First-principles data

MgHg5Se4Te2 (space group P3m1), -1% biaxial strain in the (0001) plane; PBEsol; computed band gap: 0.00 eV
PtCo2Si2 (space group P4/mbm); HSEsol+SOC; computed band gap: 0.00 eV
orthorhombic Ti2C (space group Cmcm); HSE06; computed band gap: 0.00 eV
rhombohedral GaAlAsSb (space group R3m), under +4.5% shear between [11-20] and [0001]; r2SCAN (remark: doubtful: the gap is so narrow that the bands may be crossed or inverted); computed band gap: 0.07 eV
trigonal TiMoS3Te (space group P3m1); LDA; computed band gap: 0.00 eV
hexagonal Co4PtNi (space group P6/mmm), at 9 gigapascals; MS-B86bl; computed band gap: 0.00 eV
orthorhombic ScInN2 (space group Pmmn), at 2 gigapascals; r2SCAN; computed band gap: 2.19 eV
tetragonal RbK4CuO2S (space group P4/mmm); DD-r2SCANH; computed band gap: 4.29 eV
rhombohedral CrGeS2 (space group R-3m), constrained to the CrSnS2 lattice; HSE12s; computed band gap: 0.00 eV
rhombohedral In4Al3N6As (space group R3m); HSE06; computed band gap: 0.00 eV
zinc-blende CdSe (space group F-43m), -2.4% uniaxial strain along [111]; WC; computed band gap: 0.35 eV; vs measured: unstrained CdSe (zincblende, F-43m): band gap = 1.7 eV (300 K)
SiP (space group R-3m), +1% biaxial strain in the (0001) plane; HSE06+D3(BJ); computed band gap: 0.96 eV; vs measured: unstrained SiP (Cmc21): band gap = 1.71 eV